DFT results

Formula	Symmetry	experimental value	Method	Result
Co4Hf3Ge4	Immm, no. 71	-	optB86b-vdW	theoretical E_gap 0.00 eV
PtNiCs4Se4	Cm, no. 8	-	DFT-HSE06	theoretical E_gap 2.11 eV
La2LiO3H	Immm, no. 71	-	SevenNet-l3i5 (machine-learned potential)	atomic volume 12.5 Å^3/atom
ZnLi2GeS4	Fmm2, no. 42	ZnLi2GeS4 (Pc): volume 19.84 Å³/atom (296 K, diffraction)	DFT-PBEsol	atomic volume 19.4 Å^3/atom